Calculated properties

[DFT-PBEsol] orthorhombic Ge1 Sc2 Se2 Te2 (Imm2): atomic volume = 25 Å³/atom
[GFN1-xTB (tight binding)] InGaAl3P5 (Imm2): modulus of rigidity (Hill average) = 34.08 GPa, Hill-averaged Young's modulus = 88.11 GPa
[DFT-PBE] monoclinic O5 Ta1 V1 (Pm), at 3 GPa: unit-cell parameter a = 3.796 Å, b-axis lattice constant = 3.633 Å, lattice parameter c = 6.353 Å, D_calc = 5.971 g/cm3, ⟨d_NN⟩ = 1.825 Å, shortest Ta–X distance (X in the first shell) = 1.908 Å
[EAM (force field)] θ-Al2Cu, +2% (001) biaxial strain: strain energy per atom = 7.530 meV per atom, mean in-plane stress σ_∥ (positive = tensile) = 3.896 GPa
[DFT-PBEsol] TiVMn2B2 (Fmm2), +3% shear strain between [010] and [100]: density of states N(E) averaged over approximately E_F ± 0.2 eV = 0.844 states/eV per atom, degree of spin polarisation around E_F = 9.15 %, largest on-site spin moment = 0.324 μ_B, strain energy per atom = 6.425 meV per atom, shear stress component = 7.062 GPa
[DFT (LDA)] hexagonal In1 S1 (P63/mmc): atomic volume = 25 Å³/atom; vs experiment: In1 S1 (Pnnm): volume = 23.29 Å³/atom (diffraction)
[PBE+D4] trigonal As2 Ca1 Mg2 (P-3m1), +0.8% (0001) biaxial strain (remark: doubtful; without LO-TO splitting): highest-frequency Γ mode without LO–TO splitting = 259 cm⁻¹
[DFT-PBEsol] hexagonal Hf3 P2 S3 (P-62m), +2.4% uniaxial deformation along [11-20]: atomic volume = 19 Å³/atom
[vdW-DF] Li3Al2Bi2 (C2/m): atomic volume = 26 Å³/atom
[rSCAN] I1 In1 P1 Ta1, nanosheet: calculated band-gap energy = 0.0 eV
[DFT-PBEsol] monoclinic Ge1 Si4 Sn3 (P2), +1% uniaxial deformation along [010]: atomic volume = 25 Å³/atom
[DFT (LDA)] trigonal Cu2 O4 Sn1 Zn1 (P-3m1): degree of spin polarisation around E_F = -29.81 %, largest on-site spin moment = 0.146 μ_B
[DFT-PBE] orthorhombic As2 Ga1 In2 P1 (Imm2), +1.5% (100) biaxial strain (remark: without LO-TO splitting): highest-frequency Γ mode without LO–TO splitting = 297 cm⁻¹
[DFT-PBEsol] trigonal Co1 Mn1 Se1 Te1 (P3m1), uniaxially strained by +1.5% along [0001], zero transverse strain: density of states N(E) averaged over approximately E_F ± 0.2 eV = 0.823 states/eV per atom, average electron speed at the Fermi level = 3.051 10⁵ m/s, degree of spin polarisation around E_F = -10.76 %, largest on-site spin moment = 3.399 μ_B, strain energy per atom = 1.447 meV per atom, axial stress under uniaxial loading (tensile positive) = 1.802 GPa
[DFT-PBEsol] monoclinic Cd1 O8 W2 Zn1 (P2), +3% biaxial strain parallel to (010), zero out-of-plane strain: electron band mass = 1.70 m_0
[DFT (LDA)] anti-Ruddlesden-Popper Ca4P2O, +1.5% (110) biaxial strain (remark: doubtful): low-frequency dielectric constant = 32